Computed values

- Mn2SSe [R-3m]: SevenNet-0 (machine-learned potential) V/N 19 A^3/atom
- TaGe [P63/mmc, No. 194]: SevenNet-0 (machine-learned potential) V/N 23 A^3/atom
- beta-Si3N4 [P63/m], +2.4% uniaxial strain along [11-20]: PET-OMat-S (machine-learned potential) V/N 11 A^3/atom; vs expt.: unstrained Si3N4 (P63/m): volume 10.39 Å³/atom (200 K, diffraction)
- GeZnSSe [Amm2, No. 38]: r2SCAN+rVV10 D(E) averaged from about 0.2 eV below to about 0.2 eV above EF 0.280 states/eV per atom, mean Fermi speed 4.543 10⁵ m/s
- PbLi8O6 [R-3, No. 148], uniaxially strained by +1.6% along [0001]: WC E_strain 0.947 meV per atom, uniaxial stress σ (positive in tension) 2.057 GPa
- AlGaPSb [Pmm2, No. 25]: PET-MAD-S 1.6 (machine-learned potential) G_VRH 35.64 GPa, Young's modulus (Voigt–Reuss–Hill average) 89.85 GPa
- Ge3SiO8 [C2, No. 5], +1% (001) biaxial strain: PET-MAD-S 1.6 (machine-learned potential) V/N 15 A^3/atom
- ZrTaCN [P3m1, No. 156], +2.4% [1-100] uniaxial strain, lateral dimensions fixed: WC D(E) averaged from about 0.2 eV below to about 0.2 eV above EF 0.732 states/eV per atom, mean Fermi speed 2.919 10⁵ m/s
- SnSi5 [I-4m2, No. 119]: PET-MAD-S 1.6 (machine-learned potential) (remark: without LO-TO splitting) top zone-centre optical mode 484 cm^-1
- Pb3NAs [Pnma, No. 62]: PET-OMat-S (machine-learned potential) (remark: doubtful: it relaxed to a cell whose proportions differ from the given one's by over 8%) G_VRH 8.86 GPa, Young's modulus (Voigt–Reuss–Hill average) 25.20 GPa, VRH Poisson's ratio 0.422, polycrystalline longitudinal elastic wave velocity vl 2.639 km s⁻¹, S-wave velocity of the polycrystalline material 0.968 km s⁻¹, Debye temperature derived from elastic moduli 112.0 K
- cubic perovskite ZrBaO3, +1.5% (001) biaxial strain: rSCAN calculated E_gap 3.7 eV; vs expt.: ZrBaO3 (Pm-3m): optical gap 4.76 eV (assuming an indirect gap, at an unstated temperature, from a Tauc plot of transmission, on a single crystal)
- Pb3S2Te [I4/mmm, No. 139]: r2SCAN+rVV10 calculated direct band gap 0.399 eV
- AlZn2LaAs [P4/nmm, No. 129], in the unit cell of LaZn2InAs: PBE D(E) averaged from about 0.2 eV below to about 0.2 eV above EF 0.379 states/eV per atom
- MgGeN2 [R3m, No. 160], +1.6% biaxial strain parallel to (0001), zero out-of-plane strain: r²SCAN lowest optical-branch frequency at the BZ center (negative for an imaginary mode) 166.5 cm^-1
- TaAgRb2S4 [Fddd, No. 70]: PBEsol hole effective mass (harmonic mean over directions) 1.497 mₑ
- L10 PtNi [P4/mmm, No. 123]: LDA (VWN) net magnetic moment μ 0.5 Bohr magnetons per atom; vs expt.: PtNi (disordered, Fm-3m): saturation moment per atom 0.25 μB (disordered, vibrating sample magnetometer)
- FeNaAs [P4/nmm, No. 129]: PBE net magnetic moment μ 0.0 Bohr magnetons per atom
- LaNi2Zn [P63/mmc], -1.2% biaxial strain in the (0001) plane: MACE-MPA-0 (machine-learned potential) V/N 16 A^3/atom
- TaScLi2 [Pmm2, No. 25], +1.5% [100] uniaxial strain, lateral dimensions fixed: LDA (remark: doubtful: the average over energy may be far from the value at the Fermi level itself, and can even change the other way) D(E) averaged from about 0.2 eV below to about 0.2 eV above EF 0.766 states/eV per atom
- Ti [Fm-3m, No. 225]: vdW-DF single-crystal elastic constant C44 57.14 GPa
- SnSi2 [P-3m1]: PBEsol+SOC calculated E_gap 0.0 eV
- ZrMoGeSi3 [Amm2]: PBEsol maximum distance from Mo to its first-shell neighbors 2.743 Å
- InB3N2P2 [P-6m2, No. 187]: rev-vdW-DF2 ΔEf 0.5 eV/atom
- wurtzite BeTe [P63mc]: SCAN ΔE relative to the ZB phase 6.31 meV per atom
- SnAu2MgSe4 [C2/m, No. 12]: MS2 (remark: doubtful: it includes the strain energy of another functional's geometry) ΔEf -0.3 eV/atom
- Al6CuAg [P4/mmm, No. 123]: PET-OMAD-S (machine-learned potential) compression modulus 88 GPa
- CdGeSb2Se5 [P3m1, No. 156], -0.5% (0001) biaxial strain: rev-vdW-DF2 (remark: doubtful: the gap is so narrow that the bands may be inverted) hole effective mass (harmonic mean over directions) 0.374 mₑ
- hcp V: PBEsol calculated density 6.350 g/cm3, average nearest-neighbour interatomic distance 2.577 Å, lattice parameter a 2.577 Å, length of lattice vector c 4.634 Å, average distance from the V site to its 12 nearest neighbors 2.665 Å; vs expt.: V (Im-3m): density 6.1 g/cm³ (293 K)
- SiGe [Pmma, No. 51], +3% biaxial strain parallel to (010), zero out-of-plane strain: GFN1-xTB (tight binding) lowest optical-branch frequency at the BZ center (negative for an imaginary mode) 93.22 cm^-1
- GaAuTe2 [P4/nmm, No. 129], +3% (001) biaxial strain: PBEsol D(E) averaged from about 0.2 eV below to about 0.2 eV above EF 0.467 states/eV per atom
- Fe3NiP4 [Pm], +1.5% uniaxial strain along [100]: optB88-vdW V/N 12 A^3/atom
- Ta [Im-3m]: CHGNet 0.3.0 (machine-learned potential) G_VRH 26.91 GPa, Young's modulus (Voigt–Reuss–Hill average) 77.17 GPa, single-crystal elastic constant C11 225.4 GPa, single-crystal elastic constant C12 179.6 GPa, single-crystal elastic constant C44 29.94 GPa, VRH Poisson's ratio 0.434; vs expt.: shear modulus 69 GPa (0 K), Young's modulus 186 GPa (bulk), C11 267 GPa (bcc), C12 154.46 GPa (cubic, single crystal, 298 K), C44 82 GPa (single crystal, 300 K), Poisson's ratio 0.35 (bcc, soft annealed)